trigonal cobalt nickel silicide (CoNi₂Si₆) [#164] by GGA-PBEsol => formation energy -0.52 eV per atom
WMoO6 [Pmc21], sheet, 1 layer by rVV10 (remark: doubtful) => ionization potential 8.82 eV
skutterudite iridium triantimonide, neutral V_Sb defect, 32-atom simulation cell by r²SCAN => computed highest occupied to lowest unoccupied eigenvalue gap 0.000 eV
LaLuO3 [P-3m1], neutral Lu vacancy, 30-atom cell by r²SCAN => total magnetic moment per cell 3 μ_B, highest spin moment of any atom 0.291 μ_B
tetragonal perovskite strontium hafnate by GGA-PBE => Γ-point frequency of the computational cell's topmost phonon branch 802.9 1/cm
monoclinic ordered LiTa₀.₅Nb₀.₅O₃ [#5] by LDA => cell volume per atom 11.4 Å3/atom
tetragonal intermetallic AgCuZn₂ [#123], (110) slab, 8.5 Å thick film by GGA-PBE => computed band-gap energy 0.00 eV
triclinic ordered SnSi₁.₅Ge₀.₅C₂ [#1] by GGA-PBE => direction-averaged hole mass mh (harmonic mean) 0.348 m_0, Si₅C₄Ge–Sn₅C₄Ge mixing energy (I-4 endmembers as reference) 42.78 meV atom⁻¹
monoclinic FeOsSb₃As [#6] by MS2 => density of states within about 0.4 eV of the Fermi energy 0.200 states/eV per atom
zinc-blende indium arsenide [#216] by GGA-PBE => bulk modulus B 48 GPa; vs experiment: bulk modulus = 57.9 GPa (from measured elastic constants)
tetragonal ordered Hf₀.₇₅Zr₀.₂₅SiSe₀.₅S₀.₅ [#107] by GGA-PBEsol => bulk modulus B 126 GPa
cubic intermetallic HfSn [#198], (001) slab, 11.2 Å thick film by GGA-PBE => vacuum work function 3.90 eV
Hf3ZrO8 [Amm2] by r²SCAN => unit cell dimension a 3.572 Å, unit cell dimension b 7.141 Å, c-axis length 10.37 Å
rhombohedral germanium selenide, 2D slab, 3 layers thick by rev-vdW-DF2 => cleaving energy 0.90 J m⁻²
orthorhombic tantalum niobium nitride (Ta₅NbN₆) [#25], neutral V_N defect (site 3 of 4), relative to the pure elements, supercell of 24 atoms by GGA-PBEsol => E_form 5.06 eV
Y2Sc3N5 [R-3m], neutral Y interstitial, 30-atom cell by revPBE => computed widest DOS gap near the Fermi level EF 0.405 eV, computed highest occupied to lowest unoccupied eigenvalue gap 0.000 eV